Computed values

Na<sub>2</sub>O (R-3m); DFT-PBEsol; atomic volume 16.6 Å^3/atom [observed: Na2O (Fm-3m): volume = 14.25 Å³/atom (diffraction)]
Mg4SSe2Te (Ama2); PET-OMat-S (machine-learned potential); atomic volume 27.7 Å^3/atom